Calculated properties

LDA gives copper-site silver (Ag_{Cu}) in BaCu2As2 (I4/mmm) (1 in 10) a DOS near EF (about ±0.4 eV) of 0.417 states/eV per atom.
HSE06 gives the TiSiO4(110) surface (Imm2) (14.6 Å film) a conduction band minimum below the vacuum level of 5.16 eV.
PBE gives BaSrZr2O6 (Fm-3m) a heat of formation of -3.28 eV atom⁻¹.
SCAN predicts that tantalum-site molybdenum (Mo_{Ta}) in TaVO5 (Pnma) (1 in 4) (remark: doubtful: it includes the strain energy of another functional's geometry) has a substitutional energy of 3.81 eV.
PBEsol gives a nanosheet of Sn3H a DOS near EF (about ±0.2 eV) of 0.030 states/eV per atom.
PBE predicts that the MnFeNi2(100) surface (I-4m2) (3.6 Å film) has an average nearest-neighbor distance of 2.392 Å, a geometric slab thickness excluding atomic radii of 2.544 Å and a shortest interatomic distance of 2.363 Å.
MACE-MPA-0+D3(BJ) (machine-learned potential) predicts that indium-site tin (Sn_{In}) in zinc blende InP (F-43m) (1 in 16) has a substitutional energy of 0.62 eV.
LDA predicts that bcc Fe (Im-3m) has a DOS near EF (about ±0.2 eV) of 0.997 states/eV per atom, an average electron speed at the Fermi level of 3.956 10⁵ m/s, a spin polarization ratio near the Fermi energy of 45.16 % and a largest atomic spin magnetic moment of 2.154 μ_B. In the lab, it shows an ordered moment of 2.22 μB (bcc, for Fe, polarised neutron diffraction).
r2SCAN predicts that the sphalerite-type CdTe(110) surface (11.4 Å film) has a conduction band minimum below the vacuum level of 3.67 eV. When CdTe (zinc blende, F-43m) is measured, the electron affinity is 4.28 eV (300 K).
PBEsol predicts that the AuAg3(0001) surface (P63/mmc) (4.7 Å film) (remark: doubtful) has a DOS near EF (about ±0.2 eV) of 0.273 states/eV per atom.
PBE+D3(BJ) gives a nanosheet of TiSnSe4 (C2/m) (2 layers) a cleavage energy Ecl of 0.41 J/m^2.
MACE-MPA-0 (machine-learned potential) gives Li2Na5AgO4 (C2/m) a heat of formation of -1.18 eV atom⁻¹.
PBEsol gives CdHgSeTe (R3m) a bulk modulus B of 45 GPa.
PBEsol predicts that the Ga2AlAs3(010) surface (Imm2) (12.1 Å film) has an E_surf of 0.67 J/m^2.
r2SCAN gives a neutral Th vacancy (18-fold site) in Th2Ni17 (P63/mmc) (38-atom cell, Th-rich) an E_f of 5.82 eV.
LDA predicts that the Si2CGe(11-20) surface (P3m1) (6.8 Å film) (remark: doubtful: it includes the strain energy of another functional's geometry) has an E_surf of 0.55 J/m^2.
PBE predicts that a film, in (11-20) orientation, of LaLuO3 (about 8 Å thick (on the ordered crystal's own axes)) has a computed minimum direct energy gap of 3.056 eV.
HSE06@PBE gives the rutile SnO2(001) surface (P42/mnm) (4.9 Å film) a computed VBM–CBM gap of 1.85 eV. In the lab, SnO2 (P42/mnm) shows a band gap of 3.6 eV (n-type).
PBEsol gives a neutral gold vacancy defect (Vac_{Au}) in PdAu (R-3m) (under -0.5% of biaxial strain in the (0001) plane ({111} on the underlying cubic axes), 32-atom cell, Pd-rich) an E_f of 1.22 eV.
PBEsol gives Bi substituting for Te in PtSeTe (P3m1) (1 in 9) a substitutional energy of 0.07 eV.
PBE0 gives ReSTe (I-4m2) a computed largest energy gap near the Fermi level of 1.228 eV and a computed electronic gap between occupied and empty levels of 1.228 eV.
PBE+D3 gives a sheet of 2H-SnS2 (P-3m1) (2 layers) an ionization potential (IP) of 6.90 eV. Experiment gives SnS2 (P-3m1) an ionisation energy of 6.54 eV.
SevenNet-l3i5 (machine-learned potential) predicts that the (0001) surface of SiGe (R-3m) (6.5 Å film, hydrogen-capped) has an excess energy per unit surface area vs. the bulk and free H2 molecules of 0.246 J/m^2.
PBEsol predicts that LaSi2NbO8 (I-4m2) has an elastic modulus C44 of 54.88 GPa, a Poisson's ratio (Voigt–Reuss–Hill average) of 0.337, a polycrystalline longitudinal sound velocity of 7.518 km/s, a vt (polycrystal) of 3.724 km/s and an elastic-constant Debye temperature TD of 546.9 K.
PET-MAD-S 1.6 (machine-learned potential) gives ZrTa5Au2 (P-4m2) a V/N of 18.1 A^3/atom.
LDA gives a neutral tellurium vacancy defect (Vac_{Te}) (3-fold site) in Sb2SeTe2 (R3m) (35-atom cell) a computed electronic gap between occupied and empty levels of 0.175 eV.
PBEsol gives K2PdBrCl3 (Amm2) an electron effective mass m* of 0.89 mₑ.
PBE+D3(BJ) predicts that the MgZnSSe(11-20) surface (R3m) (4.0 Å film) has a conduction band minimum below the vacuum level of 3.04 eV.
PBE+rVV10L gives a nanosheet of B2CTe (P3m1) (1 layer) a computed VBM–CBM gap of 0.00 eV.
SevenNet-0 (machine-learned potential) predicts that a neutral Al-on-Sb antisite (site 3 of 3) in Ga4AlAs2Sb3 (R3m) (30-atom cell, from the pure elements) has an E_f of 0.86 eV.
r2SCAN+D3(BJ) gives a sheet of hexagonal GaTe (P63/mmc) (1 layer) a computed minimum direct energy gap of 2.390 eV. As measured, GaTe (P63/mmc) has a smallest direct gap of 1.45 eV (film, optical transmission).
r2SCAN+D3(BJ)-ATM predicts that the Cd5MgS5Se(10-10) surface (P31m) (12.4 Å film) has an ionization potential (IP) of 6.37 eV.